Computed values

monoclinic RbCoRuCl₆ (C2) was studied in r2SCAN+U+rVV10, where its electron density of states mass equals 12 m_e, its effective density of conduction states at 300 K equals 1e+21 per cm³, its distance to the next conduction band of its spin equals 1.29 eV, its hole mass equals 11 m_e, its hole density of states mass equals 8.4 m_e and its effective density of valence states at 300 K equals 6.1e+20 per cm³.

Within r2SCAN+rVV10, orthorhombic KLa₂AgS₄ (Cmcm) is found to have an electron mass (along a) of 0.48 m_e, an electron mass (along b) of 1.1 m_e and an electron mass (along c) of 6.5 m_e.

rhombohedral Tl₄Sc₃PaTe₈ (R3̄m) was studied in r2SCAN+rVV10, where its formation energy equals -0.98 eV per atom.

Within r2SCAN+rVV10, CuAu-type CuInSe₂ is found to have a states at the Fermi level of 0.003 per eV per atom.

Within r2SCAN meta-GGA, hexagonal HfTiInC (P6̄m2) is found to have an electrons per atom (filled shells, Hf 5d) of 3.0, an electrons per atom (filled shells, Ti 3d) of 2.8, a band centre from the Fermi level (filled shells, Ti 3d) of -2.15 eV, an electrons per atom (filled shells, In 5s) of 1.2, a band centre from the Fermi level (filled shells, In 5s) of -5.40 eV and an electrons per atom (filled shells, In 5p) of 2.3.

Within r2SCAN meta-GGA, tetragonal Cu₂Au₅In (I4/mmm) is found to have an absorption of a small sphere in water (400 to 700 nm) of 25 μm²/μm³ and an absorption of a small sphere in water (700 to 1350 nm) of 1.9 μm²/μm³.

Within r2SCAN meta-GGA, tetragonal YTiPd₆ (P4/mmm) is found to have an absorption of a small sphere in water (400 to 700 nm) of 9.3 μm²/μm³ and an absorption of a small sphere in water (700 to 1350 nm) of 2.1 μm²/μm³.

Within r2SCAN meta-GGA, hexagonal Ti₆MnP₂ (P6̄2m) is found to have a resistivity times mean free path along worst axis of 38.8 ×10⁻¹⁶ Ω m² and a spin polarisation of current of 43 %.

Within r2SCAN meta-GGA, triclinic SrIrF₆ (P1̄) (remark: Some of its fitted couplings may be false, so none of these values can be relied on) is found to have a Curie Weiss temperature of 0.23 K.

Ba5Ga2Sn (I4/mcm) was studied in r2SCAN meta-GGA, where its electrons per atom (filled shells, Ba 5p) equals 6.0, its band centre from the Fermi level (filled shells, Ba 5p) equals -14.29 eV, its electrons per atom (filled shells, Ga 4s) equals 1.5, its band centre from the Fermi level (filled shells, Ga 4s) equals -5.57 eV, its electrons per atom (filled shells, Ga 4p) equals 3.1 and its band centre from the Fermi level (filled shells, Ga 4p) equals -1.09 eV.

Within r2SCAN+U, monoclinic Li₃V₅O₈ (C2/m) is found to have a magnetisation of 0.16 T.

Within HSE06 hybrid DFT, monoclinic C₁₀H₁₆N₂O₄ (P2₁) is found to have a calculated band gap of 4.68 eV.

Within r2SCAN meta-GGA, orthorhombic CaNiNb₂N₄ (Cmcm) is found to have a mean Bader charge (Ca) of 1.48 e, a mean Bader charge (Ni) of 0.51 e, a mean Bader charge (Nb) of 2.21 e and a mean Bader charge (N) of -1.60 e.

Within r2SCAN meta-GGA, TiMoP2 (P-3m1) is found to have a width of hyperbolic range of 0.00 eV and a mean interband ε2 from 800 to 2500 nm of 36.

Within r2SCAN meta-GGA, orthorhombic La₆In₅Sn (Cmmm) is found to have a bulk modulus of 51 GPa.

In experiments on MnGeO3 (Pbca), the volume is 12.20 Å³/atom (diffraction). ilmenite-type MnGeO₃ was studied in r2SCAN+U, where its volume equals 10.5 Å³ per atom.

tetragonal ScHfZn₂ (P4/mmm) was studied in r2SCAN meta-GGA, where its mean interband ε2 from 800 to 2500 nm equals 18.

Within r2SCAN meta-GGA, cubic CaPdAuBi (F4̄3m) is found to have an interband ε2 (0.5 eV) of 32, an interband ε2 (0.75 eV) of 38, an interband ε2 (1 eV) of 37, an interband ε2 (1.25 eV) of 37, an interband ε2 (1.5 eV) of 48 and an interband ε2 (2 eV) of 15.

monoclinic AgCuCrF₆ (C2/c) was studied in r2SCAN+U shifted to the HSE06 gap, where its refractive index at long wavelengths equals 1.60, its electronic permittivity equals 2.57, its refractive index at 589 nm equals 1.64, its birefringence at long wavelengths equals 0.081, its birefringence at 589 nm equals 0.110 and its Abbe number equals 17.

C13H12Cl2O6Zn (P-1) was studied in r2SCAN+rVV10, where its electrons per atom (filled shells, Zn 3d) equals 10, its band centre from the valence band top (filled shells, Zn 3d) equals -4.89 eV, its electrons per atom (filled shells, H 1s) equals 0.6, its band centre from the valence band top (filled shells, H 1s) equals -6.08 eV, its electrons per atom (filled shells, C 2p) equals 2.6 and its band centre from the valence band top (filled shells, C 2p) equals -5.79 eV.

Within r2SCAN meta-GGA, monoclinic SrEu(CN₂)Br₂ (Cm) is found to have a quadrupole coupling size (Eu) of 130 MHz, a highest NQR line (Eu) of 36.6 MHz, a field gradient Vzz (C) of -4.17 ×10²¹ V/m² and a field gradient's asymmetry (C) of 0.05.

La2Pd2Au (P4/mbm) was studied in r2SCAN meta-GGA, where its mean Bader basin volume (La) equals 21.6 Å³, its mean Bader basin volume (Pd) equals 23.1 Å³ and its mean Bader basin volume (Au) equals 29.3 Å³.

Within r2SCAN+rVV10, orthorhombic Sr₂MnSb₂ (Pnma) is found to have a nearest neighbours (Mn–Sb) of 2.71 Å and a nearest neighbours (Sr–Sb) of 3.15 Å.

tetragonal ScMg₂Zr₂ (I4/mmm) was studied in r2SCAN meta-GGA (remark: metallic, and in good metals electrons carry most of the heat), where its bulk over shear modulus equals 1.85, its longitudinal sound speed equals 5.22 km/s, its transverse sound speed equals 2.92 km/s, its mean sound speed equals 3.25 km/s, its Debye temperature equals 342 K and its minimum lattice thermal conductivity equals 0.77 W/(m K).

Within HSE06 hybrid DFT, C25H27N3O4 (P1) is found to have a calculated least direct gap of 3.14 eV and a calculated band gap with spin-orbit coupling of 3.14 eV.

Within r2SCAN meta-GGA, monoclinic Eu₄B₄O₁₁F₂ (C2/c) is found to have an elastic constant (C11) of 238 GPa, an elastic constant (C12) of 80.6 GPa, an elastic constant (C13) of 83.7 GPa, an elastic constant (C22) of 238 GPa, an elastic constant (C23) of 113 GPa and an elastic constant (C33) of 252 GPa.

LiFeSi₂O₆ pyroxene (P2₁/c) was studied in r2SCAN+U, where its nearest neighbours (Si–O) equals 1.60 Å, its nearest neighbours (Fe–O) equals 1.92 Å and its nearest neighbours (Li–O) equals 2.03 Å.

Within r2SCAN meta-GGA, ZnAlON (Pca21) is found to have an electrons per atom (filled shells, Zn 3d) of 9.9, a band centre from the valence band top (filled shells, Zn 3d) of -5.75 eV, an electrons per atom (filled shells, Al 3p) of 0.8, a band centre from the valence band top (filled shells, Al 3p) of -5.30 eV, an electrons per atom (filled shells, O 2p) of 5.2 and a band centre from the valence band top (filled shells, O 2p) of -5.44 eV.

Rh2PdIn4 (I4/mmm) was studied in r2SCAN meta-GGA, where its mean interband ε2 from 800 to 2500 nm equals 19.

Within r2SCAN meta-GGA, orthorhombic La₃PdSi₂ (Pnma) is found to have a log moment slope with log volume of -0.10 and a hydrostatic bulk modulus of 55.2 GPa.

hexagonal Zr₇Rh₃ (P6₃mc) was studied in r2SCAN meta-GGA, where its resistivity times mean free path along worst axis equals 32.1 ×10⁻¹⁶ Ω m².

Within r2SCAN meta-GGA, rhombohedral Li₃PrSe₃ (R3̄) is found to have an electrons per atom (filled shells, Pr 5d) of 1.8, an electrons per atom (filled shells, Se 4p) of 5.0 and a band centre from the valence band top (filled shells, Se 4p) of -1.39 eV.